First-principles data

GeAs (germanium monoarsenide), Al_Ge (site 3 of 3) in a sheet, doped with 16.7% aluminum by LDA => work function Φ 5.60 eV
3R-NbSe2 [R3m], sheet, 2 layers by LDA (remark: doubtful: the result may have an error that comes from the set-up or the analysis) => work function Φ 5.84 eV [experiment: NbSe2 (P63/mmc): work function 5.9 eV]
hexagonal IrPtAu2 (11-20) [P-6m2, #187], film 5.5 angstroms in thickness by r²SCAN => work function Φ 5.24 eV
rhombohedral Ca2N (calcium subnitride) [R-3m, #166], (11-20)-oriented surface, film 5.4 angstroms in thickness by GGA-PBE => work function Φ 2.42 eV [experiment: Ca2N (R-3m): work function 2.6 eV (photoemission)]